DFT results

Ga2AlAsSb2 (P2), P substituting for Sb (site 3 of 3), 1 in 8 by DD-RSH-CAM -> calculated largest spacing between adjacent energy levels near the Fermi level 1.068 eV, calculated gap between the highest occupied and lowest unoccupied levels 1.068 eV
orthorhombic Sr3GeSe4 (Pmn21) by HISS -> calculated largest spacing between adjacent energy levels near the Fermi level 2.834 eV, calculated gap between the highest occupied and lowest unoccupied levels 2.834 eV
Sr2AlO3H (I4mm), neutral H vacancy, 35-atom cell by r2SCAN+D3(BJ)-ATM -> calculated largest spacing between adjacent energy levels near the Fermi level 1.748 eV, calculated gap between the highest occupied and lowest unoccupied levels 1.263 eV
tetragonal Cd3Zn2S3Te2 (I-4m2), neutral Cd vacancy defect (VCd) (next to 4 S), 30-atom supercell by HSE -> calculated largest spacing between adjacent energy levels near the Fermi level 1.821 eV, calculated gap between the highest occupied and lowest unoccupied levels 0.000 eV
trigonal YSiTe3 (P-31m), Cl substitutional on Te (ClTe), sublattice concentration 1/18 by optB88-vdW -> calculated largest spacing between adjacent energy levels near the Fermi level 0.743 eV, calculated gap between the highest occupied and lowest unoccupied levels 0.000 eV
Cd4ZnTe5 (Cm) by TPSSh -> calculated largest spacing between adjacent energy levels near the Fermi level 1.558 eV, calculated gap between the highest occupied and lowest unoccupied levels 1.558 eV; vs observed: Cd0.8Zn0.2Te (alloy, F-43m): optical gap 1.57 eV (300 K, transmission cut-on energy, optical transmission)
wurtzite ZnSe (P63mc) by HISS -> calculated largest spacing between adjacent energy levels near the Fermi level 2.971 eV, calculated gap between the highest occupied and lowest unoccupied levels 2.971 eV; vs observed: band gap 2.79 eV (single crystal, 295 K, photoconductivity maximum)
monoclinic PbCd3Se2Te2 (Cm), P substitutional on Se (PSe) (4-fold site), sublattice concentration 1/8 by HSE (remark: doubtful: a missing or small moment may come from starting with too little spin, or none) -> calculated largest spacing between adjacent energy levels near the Fermi level 0.742 eV, calculated gap between the highest occupied and lowest unoccupied levels 0.000 eV, net μ_spin per cell 0.000 μB, largest atomic spin magnetic moment 0.000 μB
hexagonal La2O3, Ti substitutional on La (TiLa), sublattice concentration 1/18 by BLYP -> calculated largest spacing between adjacent energy levels near the Fermi level 3.473 eV, calculated gap between the highest occupied and lowest unoccupied levels 0.000 eV; vs observed: undoped La2O3 (P-3m1): band gap 6.0 eV (indirect, approximate)
monoclinic PbGeP2O8 (C2/c), neutral Ge vacancy defect (VGe), 48-atom supercell by DD-r2SCANH -> calculated largest spacing between adjacent energy levels near the Fermi level 3.572 eV, calculated gap between the highest occupied and lowest unoccupied levels 1.027 eV, net μ_spin per cell 2 μB, largest atomic spin magnetic moment 0.704 μB
tetragonal In2Al5Sb7 (I-4m2) by HSE -> calculated largest spacing between adjacent energy levels near the Fermi level 1.641 eV, calculated gap between the highest occupied and lowest unoccupied levels 1.641 eV
wakefieldite (YVO4), Al substitutional on vanadium (Al_V), sublattice concentration 1/6 by BEEF-vdW -> calculated largest spacing between adjacent energy levels near the Fermi level 2.622 eV, calculated gap between the highest occupied and lowest unoccupied levels 0.000 eV; vs observed: undoped YVO4 (zircon, I41/amd): band gap 3.8 eV (single crystal, optical absorption and reflectance)